Calculated properties

| Formula | Space group | System | Method | Result | lab value |
|---|---|---|---|---|---|
| WMoCV | P3m1 | - | r2SCAN | calculated band gap 0.00 eV | - |
| tetragonal ordered In₀.₅Ga₀.₅N | I4̄2d, no. 122 | - | PBEsol | calculated band gap 0.42 eV | In0.5Ga0.5N (alloy, wurtzite, P63mc): band gap 1.75 eV (film, 295 K, optical absorption) |
| ScAlN2 | P-4m2 | -2.4% biaxial strain in the (001) plane | PBE | calculated smallest direct gap 3.030 eV | - |
| HfZrTiN3 | I4mm | - | PBEsol | lattice constant a 3.143 Å; lattice constant c 13.32 Å; density 9.075 g/cm³; mean distance to the nearest neighbour 2.166 Å | - |
| tetragonal ZrHfCSi | P4/mmm, no. 123 | - | PBEsol | bulk modulus 161 GPa | - |
| rhombohedral Al₃Ba₃SiGe₂H₃ | R3, no. 146 | - | PBEsol | density 4.511 g/cm³; mean distance to the nearest neighbour 2.145 Å; lattice constant a 7.479 Å; lattice constant c 15.26 Å; mean distance from Ge to its 3 nearest neighbours 2.537 Å; mean distance from Si to its 3 nearest neighbours 2.509 Å | - |
| tetragonal Ga₂RuNb | I4̄m2, no. 119 | - | PET-OMat-S (machine-learned potential) | bulk modulus 161 GPa | - |
| GaBP2 | P3m1 | - | PBEsol | calculated band gap 0.24 eV | - |